Calculated properties

Task: estimate the HSE06 result for Ni7GeC32O32 (R3).
Answer: calculated band gap 2.24 eV

Task: estimate the r2SCAN+rVV10 result for GaSn2Sb (I-42d, #122).
Answer: calculated band gap 0.00 eV

Q: What does G0W0 with spin-orbit coupling give for RbSr2Nb3O10 (P4/mmm, #123)?
A: The calculated band gap is 3.31 eV.

Q: What does HSE06 give for Ag2W2O7 (P-1, #2)?
A: The calculated band gap is 3.69 eV.

Q: What does DD-RSH-CAM with spin-orbit coupling give for MgCd2Te3 (Cc)?
A: The calculated band gap is 2.33 eV.

Q: What does HSE06 give for InSiSe3 (P-31m)?
A: The calculated band gap is 1.48 eV.

Q: What does HSE06 give for Sm2Te3 (Pnma, #62) (remark: 4f levels left out)?
A: The calculated band gap is 0.38 eV.
In the lab, it shows a band gap of 0.7 eV.

Q: What does HSE06 give for In17GaAl6O36 (P1)?
A: The calculated band gap is 3.36 eV.

Task: estimate the r²SCAN result for TiZn3Ga3 (Cmmm, #65).
Answer: calculated band gap 0.00 eV

Q: What does evGW0 give for cubic perovskite BaSnO3?
A: The calculated band gap is 3.29 eV.
In experiments on BaSnO3 (Pm-3m), the band gap is 2.99 eV (cubic perovskite, single crystal, 298 K, indirect, melt-grown, undoped, optical absorption).

Q: What does PBE0 give for Sr7Mg16NiO24 (P1)?
A: The calculated band gap is 4.22 eV.

Q: What does r²SCAN give for Sc16MnCu32Ga15 (Im-3m)?
A: The calculated band gap is 0.00 eV.

Q: What does r2SCAN+rVV10 give for CuMgInTe3 (Cm)?
A: The calculated band gap is 0.86 eV.

Task: estimate the DD-RSH-CAM with spin-orbit coupling result for chalcopyrite AgInSe2 (I-42d).
Answer: calculated band gap 1.23 eV
Experimentally, it has a band gap of 1.24 eV (chalcopyrite, 300 K).

Task: estimate the HSE06 result for AgHg2GaSe4 (I-42m).
Answer: calculated band gap 0.55 eV

Q: What does HSE06 give for Ga2AlAsTe3 (Cc)?
A: The calculated band gap is 1.36 eV.